{"compound": "ordered AlP₀.₅As₀.₅", "space_group": "P3m1, No. 156", "system": "(112̄0) surface plane, 7.9 Å thick film", "method": "HSE06@PBE", "electron affinity [eV]": 3.6}
{"compound": "SnGeO4", "space_group": "P-421m", "method": "PBE", "remark": "doubtful: it includes the strain energy of another functional's geometry", "formation energy [eV/atom]": -1.6}
{"compound": "KF", "space_group": "Fm-3m", "system": "(001) surface, 16.0 Å film", "method": "HSE06", "calculated band gap [eV]": 6.7, "observed": "bulk KF (Fm-3m): band gap 11.0 eV"}
{"compound": "ordered In₀.₅Ga₀.₅S₀.₅Se₀.₅", "space_group": "R3m, No. 160", "method": "HSE06@PBE", "calculated smallest direct gap [eV]": 1.347}
{"compound": "Ti₃SnO₈", "space_group": "C222, No. 21", "method": "PBE", "shear modulus (Hill average) [GPa]": 48.22, "Young's modulus (Hill average) [GPa]": 132.2, "energy of mixing from SnO2 and TiO2 in the I41/amd structure [meV/atom]": 19.82, "Poisson's ratio (Hill average)": 0.371, "longitudinal speed of sound in a polycrystal [km/s]": 7.348, "transverse speed of sound in a polycrystal [km/s]": 3.323}
{"compound": "In₆Te₂Se₃S", "space_group": "Cm, No. 8", "method": "PBE+D3(BJ)", "mean spacing of the layers [Å]": 8.441}
{"compound": "ordered Mg₀.₂₅Zn₀.₇₅O", "space_group": "Pm, No. 6", "method": "WC", "volume [Å³/atom]": 12}
{"compound": "SrHfRu₂Ge₂", "space_group": "Pmn2₁, No. 31", "method": "PBE", "volume [Å³/atom]": 19}
{"compound": "Ga2AlP2As", "space_group": "P3m1", "system": "Si substituting for As, 1 in 4", "method": "MACE-MPA-0+D3(BJ) (machine-learned potential)", "substitution energy [eV]": 1.2}
{"compound": "K₅Ba₂Sb₃", "space_group": "I4/mmm, No. 139", "method": "PBEsol", "remark": "doubtful", "hole mass (harmonic mean over directions) [m_e]": 0.551}
{"compound": "CoAg₂Al₃", "space_group": "P3m1, No. 156", "system": "neutral silver-site vacancy (next to 6 Ag, 3 Al and 3 Co), calculated in a cell of 24 atoms", "method": "PBEsol", "density of states within about 0.4 eV of the Fermi level [states/eV per atom]": 0.585, "spin polarisation near the Fermi level [%]": -15.67, "net spin moment of the cell [μB]": 3.683, "largest spin moment on one atom [μB]": 1.008}
{"compound": "SnHfO3", "space_group": "R-3", "system": "sheet, 1 layer", "method": "r2SCAN+rVV10", "cleavage energy [J/m2]": 0.2}
{"compound": "ordered Si₀.₅Ge₀.₅", "space_group": "P3̄m1, No. 164", "method": "PBE", "calculated widest gap near the Fermi level [eV]": 0.573, "calculated gap between filled and empty levels [eV]": 0.573, "observed": "Si0.5Ge0.5 (alloy, amorphous): optical gap 1.45 eV (film, hydrogenated a-Si,Ge:H, about 50 at.% Ge, glow discharge, Tauc plot)"}
{"compound": "InGa₂Al₃Te₆", "system": "atomically thin sheet", "method": "PBEsol+D3", "remark": "doubtful", "electron affinity [eV]": 3.5}
{"compound": "RuNiSi₂", "space_group": "P4/mmm, No. 123", "system": "(110) surface plane, 4.1 Å thick film", "method": "PET-OMat-S (machine-learned potential)", "surface energy [J/m2]": 1.1}
{"compound": "ordered In₀.₈Ga₀.₂As₀.₄Sb₀.₆", "space_group": "Cm, No. 8", "system": "lead replacing indium (site 3 of 4), 1 in every 12 substituted", "method": "AM05", "calculated gap between filled and empty levels [eV]": 0.000}
{"compound": "CoPtNi", "space_group": "P3m1, No. 156", "system": "(112̄0) surface plane, 6.6 Å thick film", "method": "PBEsol", "magnetic moment [μB/atom]": 1.0}
{"compound": "NaLiAsPN₄", "space_group": "I4̄, No. 82", "method": "PET-MAD-S 1.6 (machine-learned potential)", "formation energy [eV/atom]": -0.5}
{"compound": "h-gallium telluride", "system": "atomically thin sheet, N = 3 layers", "method": "PBEsol+D3", "calculated smallest direct gap [eV]": 1.092, "observed": "GaTe (P63/mmc): smallest direct gap 1.45 eV (film, optical transmission)"}
{"compound": "C40 tungsten disilicide", "system": "(112̄0) surface plane, 7.6 Å thick film", "method": "LDA", "remark": "doubtful: it includes the strain energy of another functional's geometry", "surface energy [J/m2]": 2.4}
{"compound": "Si2CGe", "space_group": "R3m", "method": "LDA", "lattice constant a [Å]": 3.332, "lattice constant c [Å]": 18.04}
{"compound": "Ta3NbC4", "space_group": "Cmmm", "system": "Cl substituting for C (next to 1 Nb and 5 Ta), 1 in 16", "method": "PBE", "substitution energy [eV]": 3.1}
{"compound": "ordered Sn₀.₅Si₀.₅O₂", "space_group": "P4̄2₁m, No. 113", "system": "(100) surface plane, 6.7 Å thick film", "method": "HSE06@PBE", "ionization potential [eV]": 9.0}
{"compound": "ScAl3N4", "space_group": "Pm-3m", "method": "PBEsol", "calculated band gap [eV]": 2.0}
{"compound": "lithium niobite (LiNbO₂)", "system": "neutral interstitial hydrogen, biaxially strained by +1% in the (0001) plane, supercell of 32 atoms, pure-element chemical potentials", "method": "PBE", "formation energy [eV]": 2.4}
{"compound": "ordered In₀.₅Ga₀.₅Se", "system": "neutral indium-site vacancy in a sheet, calculated in a cell of 32 atoms", "method": "PBE", "height between the outermost atoms [Å]": 5.178, "mean outward shift of the defect site's first shell of neighbours [Å]": 0.012, "largest shift of a host atom [Å]": 0.779}
{"compound": "GeSi₁₄C", "space_group": "P3m1, No. 156", "system": "tin replacing germanium, 1 in every 4 substituted", "method": "GFN1-xTB (tight binding)", "density of states within about 0.4 eV of the Fermi level [states/eV per atom]": 0.099}
{"compound": "CsAg₄Se₃", "space_group": "P4/mmm, No. 123", "system": "bromine replacing selenium (4-fold site), 1 in every 12 substituted", "method": "LDA", "density of states within about 0.4 eV of the Fermi level [states/eV per atom]": 0.309}
{"compound": "SnBiSbSe4", "system": "sheet", "method": "PBEsol", "lattice constant a [Å]": 4.068, "mean distance to the nearest neighbour [Å]": 2.829, "height between the outermost atoms [Å]": 10.63, "mean distance from Sn to its 3 nearest neighbours [Å]": 2.753}
{"compound": "InGa4Sb5", "space_group": "Cm", "system": "neutral Ga-on-Sb antisite (site 5 of 5), 30-atom cell", "method": "r2SCAN", "remark": "doubtful: the moment doesn't fit the electron count, so bands are partly filled on this k-mesh", "net spin moment of the cell [μB]": 0.500, "largest spin moment on one atom [μB]": 0.050}
{"compound": "HfPtSe₂Te₂", "space_group": "P3m1, No. 156", "system": "antimony replacing tellurium (next to 3 Pt), 1 in every 8 substituted", "method": "r2SCAN+D3(BJ)-ATM", "remark": "doubtful: it includes the strain energy of another functional's geometry", "substitution energy [eV]": 0.4}
{"compound": "InGaN2", "space_group": "Pmn21", "system": "(100) surface, 5.0 Å film", "method": "HSE06@PBE", "electron affinity [eV]": 4.5}